compound  space group  observed  theory  remark  result
LaNi2N2  I-4m2, no. 119  -  r2SCAN  the magnetic order is undecided  maximum atomic magnetic moment μ_max 0.52 μ_B; J_s 0.00 T; absolute spin polarisation at the Fermi level 0.0 %; energetic preference for ferromagnetism over the lowest-lying alternative ordering -4 meV per magnetic atom
CoF2  Fm-3m, no. 225  CoF2 (rutile, P42/mnm): ordered moment = 2.57 μB (powder, for Co, neutron diffraction)  r2SCAN+U  -  maximum atomic magnetic moment μ_max 2.71 μ_B; J_s 0.00 T; energetic preference for ferromagnetism over the lowest-lying alternative ordering -10 meV per magnetic atom
Ag2MnHfS4  Pm, no. 6  -  r2SCAN+rVV10  -  maximum atomic magnetic moment μ_max 4.21 μ_B; J_s 0.00 T; energetic preference for ferromagnetism over the lowest-lying alternative ordering -27 meV per magnetic atom
VP4  C2/c, no. 15  -  r2SCAN  -  maximum atomic magnetic moment μ_max 1.62 μ_B; J_s 0.00 T; energetic preference for ferromagnetism over the lowest-lying alternative ordering -145 meV per magnetic atom
HfTiNb2  Fm-3m, no. 225  -  r2SCAN  -  maximum atomic magnetic moment μ_max 0.71 μ_B; J_s 0.18 T; absolute spin polarisation at the Fermi level 9 %; energetic preference for ferromagnetism over the lowest-lying alternative ordering 29 meV per magnetic atom
LuZrZn2  Fm-3m, no. 225  -  r2SCAN  -  maximum atomic magnetic moment μ_max 0.36 μ_B; J_s 0.00 T; absolute spin polarisation at the Fermi level 0.0 %; energetic preference for ferromagnetism over the lowest-lying alternative ordering -7 meV per magnetic atom
Fe3Mo2S3  Imm2, no. 44  -  r2SCAN  the magnetic order is undecided  maximum atomic magnetic moment μ_max 1.03 μ_B; J_s 0.04 T; absolute spin polarisation at the Fermi level 48 %; energetic preference for ferromagnetism over the lowest-lying alternative ordering 0.0 meV per magnetic atom
NiHfS2Br2  R-3m, no. 166  -  r2SCAN+rVV10  the magnetic order is undecided  maximum atomic magnetic moment μ_max 1.53 μ_B; J_s 0.17 T; energetic preference for ferromagnetism over the lowest-lying alternative ordering 0.0 meV per magnetic atom
ScMn2  Cmcm, no. 63  -  r2SCAN  -  maximum atomic magnetic moment μ_max 3.37 μ_B; J_s 0.01 T; absolute spin polarisation at the Fermi level 25 %
CaFeZnAs2  P21/c  -  r2SCAN  -  maximum atomic magnetic moment μ_max 3.15 μ_B; J_s 0.00 T; energetic preference for ferromagnetism over the lowest-lying alternative ordering -101 meV per magnetic atom
TiMnAl2  P4/mmm, no. 123  -  r2SCAN  the magnetic order is undecided  maximum atomic magnetic moment μ_max 3.15 μ_B; J_s 0.60 T; absolute spin polarisation at the Fermi level 30 %; energetic preference for ferromagnetism over the lowest-lying alternative ordering 3 meV per magnetic atom
LiCoAs  P-62m, no. 189  -  r2SCAN  -  maximum atomic magnetic moment μ_max 1.00 μ_B; J_s 0.00 T; absolute spin polarisation at the Fermi level 0.0 %; energetic preference for ferromagnetism over the lowest-lying alternative ordering -14 meV per magnetic atom
L21 Ru2MnGa  -  -  r2SCAN  -  maximum atomic magnetic moment μ_max 3.02 μ_B; J_s 0.00 T; absolute spin polarisation at the Fermi level 0.0 %; energetic preference for ferromagnetism over the lowest-lying alternative ordering -46 meV per magnetic atom
CuCrSe2  R3m, no. 160  -  r2SCAN  -  maximum atomic magnetic moment μ_max 2.95 μ_B; J_s 0.00 T; energetic preference for ferromagnetism over the lowest-lying alternative ordering -3 meV per magnetic atom
LaYSc  I4mm, no. 107  -  r2SCAN  -  maximum atomic magnetic moment μ_max 0.65 μ_B; J_s 0.09 T; absolute spin polarisation at the Fermi level 12 %; energetic preference for ferromagnetism over the lowest-lying alternative ordering 47.7 meV per magnetic atom
Ac3Si3F2  Cmcm  -  r2SCAN+rVV10  the magnetic order is undecided  maximum atomic magnetic moment μ_max 0.18 μ_B; J_s 0.05 T; absolute spin polarisation at the Fermi level 1 %; energetic preference for ferromagnetism over the lowest-lying alternative ordering 0.0 meV per magnetic atom
Mn2SeS  P4/nmm  -  r2SCAN  -  maximum atomic magnetic moment μ_max 4.30 μ_B; J_s 0.00 T; energetic preference for ferromagnetism over the lowest-lying alternative ordering -102 meV per magnetic atom
VOBr  P4/mmm, no. 123  -  r2SCAN+rVV10  -  maximum atomic magnetic moment μ_max 1.44 μ_B; J_s 0.00 T; absolute spin polarisation at the Fermi level 0.0 %; energetic preference for ferromagnetism over the lowest-lying alternative ordering -22 meV per magnetic atom
LuCo4B4  P42/nmc  -  r2SCAN  -  maximum atomic magnetic moment μ_max 0.61 μ_B; J_s 0.00 T; absolute spin polarisation at the Fermi level 0.0 %; energetic preference for ferromagnetism over the lowest-lying alternative ordering -5 meV per magnetic atom
Cr2Se2IBr  Ama2, no. 40  -  r2SCAN+rVV10  -  maximum atomic magnetic moment μ_max 2.96 μ_B; J_s 0.47 T; energetic preference for ferromagnetism over the lowest-lying alternative ordering 4 meV per magnetic atom
TiCuSb  Cmcm  -  r2SCAN+rVV10  -  maximum atomic magnetic moment μ_max 0.73 μ_B; J_s 0.00 T; absolute spin polarisation at the Fermi level 0.0 %; energetic preference for ferromagnetism over the lowest-lying alternative ordering -8.3 meV per magnetic atom
ScZr2Ga2  P4/mbm, no. 127  -  r2SCAN  -  maximum atomic magnetic moment μ_max 0.24 μ_B; J_s 0.12 T; absolute spin polarisation at the Fermi level 48 %; energetic preference for ferromagnetism over the lowest-lying alternative ordering 6 meV per magnetic atom
LiNi2CrO4  Cmmm  -  r2SCAN+U  -  maximum atomic magnetic moment μ_max 2.44 μ_B; J_s 0.00 T; energetic preference for ferromagnetism over the lowest-lying alternative ordering -87 meV per magnetic atom
Li5Mn2O2F5  I4/mmm, no. 139  -  r2SCAN+U  -  maximum atomic magnetic moment μ_max 4.14 μ_B; J_s 0.00 T; energetic preference for ferromagnetism over the lowest-lying alternative ordering -74 meV per magnetic atom
LaMnH9  P-6m2  -  PBEsol  -  maximum atomic magnetic moment μ_max 0.44 μ_B; J_s 0.13 T; absolute spin polarisation at the Fermi level 34 %; energetic preference for ferromagnetism over the lowest-lying alternative ordering 35 meV per magnetic atom
AlB2-type MnB2  P6/mmm, no. 191  ordered moment = 2.6 μB (for Mn, 77 K), saturation moment per atom = 0.19 μB (per Mn atom, corrected for Mn3B4 impurity)  r2SCAN  -  maximum atomic magnetic moment μ_max 2.90 μ_B; J_s 0.00 T; absolute spin polarisation at the Fermi level 0.0 %; energetic preference for ferromagnetism over the lowest-lying alternative ordering -212 meV per magnetic atom
TaSi2P4  R3m, no. 160  -  r2SCAN  -  maximum atomic magnetic moment μ_max 0.17 μ_B; J_s 0.03 T; absolute spin polarisation at the Fermi level 20 %; energetic preference for ferromagnetism over the lowest-lying alternative ordering 5 meV per magnetic atom
antiperovskite Mn3CuN  Pm-3m  Mn3CuN (tetragonal, P4/mmm): ordered moment = 1.12 μB (for Mn, Mn III site, approximate)  r2SCAN  the magnetic order is undecided  maximum atomic magnetic moment μ_max 3.18 μ_B; J_s 2.04 T; absolute spin polarisation at the Fermi level 6 %; energetic preference for ferromagnetism over the lowest-lying alternative ordering 2 meV per magnetic atom
TlMoO3  Pm-3m  -  r2SCAN  -  maximum atomic magnetic moment μ_max 0.09 μ_B; J_s 0.03 T; absolute spin polarisation at the Fermi level 5 %
Co3Sn3H  P-6m2  -  r2SCAN  the magnetic order is undecided  maximum atomic magnetic moment μ_max 0.19 μ_B; J_s 0.00 T; absolute spin polarisation at the Fermi level 0.0 %; energetic preference for ferromagnetism over the lowest-lying alternative ordering -2.2 meV per magnetic atom
RbK7GaSn  P3m1, no. 156  -  r2SCAN  -  maximum atomic magnetic moment μ_max 0.07 μ_B; J_s 0.01 T; absolute spin polarisation at the Fermi level 0.0 %
Lu5YNiCu3  P4mm, no. 99  -  r2SCAN  the magnetic order is undecided  maximum atomic magnetic moment μ_max 0.18 μ_B; energetic preference for ferromagnetism over the lowest-lying alternative ordering -1.1 meV per magnetic atom